Computed values

- corundum-type indium sesquioxide (space group R-3c): SevenNet-l3i5+D3(BJ) (machine-learned potential) average volume per atom 13.0 Å³ per atom [experiment: volume 12.61 Å³/atom (diffraction)]
- TiSi2O6 (space group C222), at the lattice parameters of GeSi2O6: DFT-PBEsol mean nearest-neighbour distance 1.620 Å
- HfNbSeSTe2, 2D slab, +4.8% in-plane uniaxial strain perpendicular to the shortest lattice vector, other dimensions fixed: DFT-PBEsol mean nearest-neighbour distance 2.641 Å, thickness between the outermost atoms 3.777 Å, shortest Hf–neighbor distance in the first coordination shell 2.550 Å, longest Hf bond length in the first coordination shell 2.850 Å
- calcite lutetium orthoborate: CHGNet 0.3.0 (machine-learned potential) average volume per atom 11.3 Å³ per atom [experiment: volume 11.31 Å³/atom (diffraction)]
- body-centered cubic molybdenum: DFT-PBE average volume per atom 15.8 Å³ per atom [experiment: volume 15.58 Å³/atom (diffraction)]
- ordered Ti1.5Hf1.5C2Si (space group P3m1): DFT-PBEsol average volume per atom 13.0 Å³ per atom
- ordered Sn0.5Si0.25Ge0.25O2 (space group Immm), biaxial ε_∥ = +2%, (001) plane: DFT-PBE CBM effective mass 0.17 m_e
- LaCuCoGe2 (space group I-4m2): DFT (LDA) (remark: doubtful: it includes the strain energy of another functional's geometry) E_form -0.55 eV atom⁻¹
- fcc elemental tin, +2.4% axial strain in the [111] direction: DFT-r2SCAN electronic density of states near the Fermi level (within about 0.2 eV) 0.498 states/eV per atom, ⟨v_F⟩ 15.88 10⁵ m/s
- hexagonal manganese monoantimonide, collinear AFM, moments changing sign from one (0001) plane to the next: RPBE total magnetic moment per atom 0.00 Bohr magnetons per atom [experiment: MnSb (NiAs type, P63/mmc): saturation moment per atom 1.75 μB (extrapolated to 0 K)]
- ordered In0.6Al0.2Ga0.2As (space group Cm): DFT-PBE calculated E_gap 0.18 eV
- ordered AlSe0.75S0.25 (space group P3m1), +0.5% axial strain in the [11-20] direction: PBE+D3(BJ) (remark: without LO-TO splitting) highest phonon wavenumber at q = 0 (without LO–TO splitting) 470 cm⁻¹